Simulation summary

## GeV5C5Sn (Pmm2)
r2SCAN results
density of states within about 0.4 eV of the Fermi level: 0.646 states/eV per atom
spin polarisation near the Fermi level: 22.61 %
largest spin moment on one atom: 1.659 μB

## Ta2SnO6 (C2/c), -4.5% biaxial strain in the (010) plane
PET-OMAD-S (machine-learned potential) results
volume: 12.2 Å³ per atom
experiment: unstrained Ta2SnO6 (Cc): volume 12.85 Å³/atom (diffraction)

## orthorhombic Ca₂LaCuSe₄ (Cmmm, #65)
PBEsol results
remark: doubtful
hole mass (harmonic mean over directions): 0.628 m_e

## cubic LiSbF₆ (Fm3̄m, #225)
LDA results
volume: 14.0 Å³ per atom

## monoclinic C₅Cl₂BrI₂N (P2₁/c, #14)
vdW-DF3-opt1 results
remark: doubtful
mean electron effective mass: 0.91 electron masses

## trigonal S (P3₂21, #154), +1.5% (112̄0) biaxial strain
TASK results
remark: doubtful
mean electron effective mass: 0.86 electron masses

## tetragonal Cu₂AuGaSe₄ (I4̄2m, #121), -1% (100) biaxial strain
vdW-DF2 results
remark: doubtful: the average over energy may be far from the value at the Fermi level itself, and can even change the other way
density of states within about 0.2 eV of the Fermi level: 0.613 states/eV per atom

## tetragonal Mn₃CoGa₄ (P4/mmm, #123)
PBEsol results
volume: 12.6 Å³ per atom

## rhombohedral Sb₄MnSe₈ (R3̄m, #166)
HSE06 results
remark: doubtful: the run may have ended in a false, metastable or unconverged electronic or spin state
net magnetic moment: 0.32 μB per atom

## monoclinic Li₈TeSe₃O₁₆ (P2, #3)
mBJ results
median energy of the optical transitions: 11.76 eV

## monoclinic Ca₄Mg₂As₂BiSb (Cm, #8), +0.5% axial strain in the [001] direction
SevenNet-0 (machine-learned potential) results
volume: 28.7 Å³ per atom

## orthorhombic RbTl₃I₄ (Cmmm, #65)
PBEsol results
bulk modulus: 16 GPa